Calculated properties

Experiment gives Pt (Fm-3m) a C44 of 77 GPa (extrapolated to 0 K).
Task: estimate the GGA-PBE result for Pt.
Answer: elastic constant C44 66.58 GPa

Q: What does GGA-PBEsol give for TiNbS4 (R-3m)?
A: The lattice constant a is 4.511 Å, the lattice constant c is 16.21 Å, the density is 4.692 g/cm³, the mean distance to the nearest neighbour is 2.448 Å and the shortest distance from Nb to another atom is 2.459 Å.

Task: estimate the GGA-PBE result for AsCdGeN (No. 156) (at 2 GPa).
Answer: lattice constant a 3.774 Å, lattice constant c 6.371 Å, density 5.787 g/cm³ and mean distance to the nearest neighbour 2.098 Å

Task: estimate the r2SCAN meta-GGA result for Co₂Fe₃Ni (No. 123) (under uniaxial strain of +3% in the [001] direction).
Answer: largest spin moment on one atom 2.983 μB

Task: estimate the HSEsol result for TaBiV2O10 (P4).
Answer: calculated smallest direct gap 2.179 eV

Experimentally, unstrained CSi (F-43m) has a volume of 10.35 Å³/atom (diffraction).
Q: What does PET-OMAD-S (machine-learned potential) give for beta-CSi ((111)-plane biaxial strain: +1%)?
A: The volume is 11 Å³/atom.

Task: estimate the HSE06 hybrid DFT result for Cd₃Hg₃SeTe₅ (No. 156).
Answer: calculated band gap 0.5 eV

Q: What does GGA-PBE give for Ga₂In₂P₃Sb (No. 35)?
A: The volume is 26 Å³/atom.

Task: estimate the PBE+U result for Cs₂K₄Ni₂O₅ (No. 136).
Answer: lattice constant a 6.900 Å and lattice constant c 11.74 Å

Q: What does PET-OMat-S (machine-learned potential) give for C₅Nb₂Ta₃ (No. 12)?
A: The shear modulus (Hill average) is 174.6 GPa, the Young's modulus (Hill average) is 439.3 GPa, the Poisson's ratio (Hill average) is 0.258, the longitudinal speed of sound in a polycrystal is 6.799 km/s, the transverse speed of sound in a polycrystal is 3.884 km/s and the elastic Debye temperature is 572.4 K.

Task: estimate the GFN1-xTB (tight binding) result for Ge₃Sn (No. 115).
Answer: volume 26 Å³/atom

Q: What does GGA-PBE give for LuO₆Sc₂Y (No. 123)?
A: The mean electron effective mass is 0.55 m_e.

Task: estimate the GFN1-xTB (tight binding) result for AlAs₃Ga₂ (No. 8) (under uniaxial strain of -0.5% in the [100] direction).
Answer: energy relative to the unstrained cell 0.145 meV/atom and uniaxial stress, positive in tension -0.395 GPa

Task: estimate the GGA-PBE result for FeNi₃ (No. 225).
Answer: formation energy 0.0 eV/atom

Task: estimate the GGA-PBEsol result for Si₃Sn (No. 156) (under uniaxial strain of +2.4% in the [1-100] direction).
Answer: lowest optical phonon at the zone centre (negative if imaginary) 63.97 cm⁻¹

When O2Ti (anatase, I41/amd) at ambient pressure is measured, the hole mass is 0.8 m_e.
Q: What does GLLB-SC give for O₂Ti (No. 227) (at 1.5 GPa) (remark: doubtful)?
A: The hole mass (harmonic mean over directions) is 1.615 m_e.

Q: What does optB88-vdW give for GeSi₄ (No. 166) (under uniaxial strain of +1.5% in the [1-100] direction)?
A: The volume is 21 Å³/atom.

Q: What does GGA-PBEsol give for N₂TiZr (No. 166) ((0001)-plane biaxial strain: +0.8%)?
A: The lattice constant a is 3.131 Å, the lattice constant c is 15.05 Å, the density is 6.513 g/cm³, the mean distance to the nearest neighbour is 2.178 Å, the shortest distance from Zr to its first shell of neighbours is 2.249 Å and the longest distance from Zr to its first shell of neighbours is 2.249 Å.

Task: estimate the MACE-MPA-0 (machine-learned potential) result for MgTe₂Zn (No. 156).
Answer: formation energy -0.7 eV/atom

Q: What does GGA-PBEsol give for Al3PAs2 (P3m1)?
A: The elastic constant C13 is 40.66 GPa, the elastic constant C33 is 149.1 GPa, the elastic constant C44 is 36.55 GPa, the Poisson's ratio (Hill average) is 0.271, the Vickers hardness (empirical estimate) is 6.274 GPa and the longitudinal speed of sound in a polycrystal is 6.339 km/s.

As measured, MgIn3 (Pm-3m) has a = 4.6 Å (L1_2 (AuCu3 type)).
Q: What does GGA-PBEsol give for MgIn3 (Pm-3m)?
A: The density is 6.422 g/cm³, the mean distance to the nearest neighbour is 3.230 Å, the lattice constant a is 4.568 Å and the mean distance from the Mg site to its 12 nearest neighbours is 3.230 Å.

Q: What does GGA-PBE give for Ag₅NiSn₂ (No. 59)?
A: The density of states within about 0.4 eV of the Fermi level is 0.392 states/eV per atom.

Q: What does PET-MAD-S 1.6 (machine-learned potential) give for O₉Ta₂Zn₄ (No. 165) ((0001)-plane biaxial strain: -1%)?
A: The energy relative to the unstrained cell is 2.442 meV/atom and the mean in-plane stress, positive in tension is -3.628 GPa.

Task: estimate the MACE-MPA-0 (machine-learned potential) result for AlMo₆Pt (No. 200) (under uniaxial strain of +0.75% in the [111] direction).
Answer: volume 16 Å³/atom

Q: What does Tersoff (force field) give for 2H-GeSi ((0001)-plane biaxial strain: -0.8%)?
A: The energy relative to the unstrained cell is 1.637 meV/atom and the mean in-plane stress, positive in tension is -1.603 GPa.

Task: estimate the r2SCAN meta-GGA result for C₂TaTiVW (No. 6) (+2.25% uniaxial deformation along [100], cell otherwise fixed).
Answer: density of states within about 0.4 eV of the Fermi level 0.416 states/eV per atom, energy relative to the unstrained cell 8.871 meV/atom and uniaxial stress, positive in tension 10.08 GPa

Task: estimate the rev-vdW-DF2 result for VSeTe (P-6m2) (-2.4% biaxial strain in the (0001) plane).
Answer: density of states within about 0.2 eV of the Fermi level 0.698 states/eV per atom, spin polarisation near the Fermi level -26.34 %, largest spin moment on one atom 0.799 μB, energy relative to the unstrained cell 8.591 meV/atom and mean in-plane stress, positive in tension -2.596 GPa

Q: What does MACE-MPA-0 (machine-learned potential) give for CoCuGeSi (No. 6)?
A: The shear modulus (Hill average) is 49.46 GPa and the Young's modulus (Hill average) is 131.0 GPa.

Q: What does GGA-PBEsol give for CCrNbSi (No. 160) ((0001)-plane biaxial strain: +1%)?
A: The lattice constant a is 2.999 Å, the lattice constant c is 18.99 Å, the density is 6.231 g/cm³, the mean distance to the nearest neighbour is 2.169 Å, the shortest distance from Nb to its first shell of neighbours is 2.171 Å and the longest distance from Nb to its first shell of neighbours is 2.171 Å.

Q: What does r2SCAN meta-GGA give for H2HgSiO4 (Pmc21)?
A: The volume is 9 Å³/atom.

Task: estimate the GGA-PBE result for β-PbO2 (P42/mnm) (+0.8% uniaxial strain along [110]).
Answer: energy relative to the unstrained cell 0.487 meV/atom and uniaxial stress, positive in tension 1.371 GPa

Task: estimate the SevenNet-0 (machine-learned potential) result for Re2SeMoO12 (P4mm).
Answer: lowest optical phonon at the zone centre (negative if imaginary) -393.9 cm⁻¹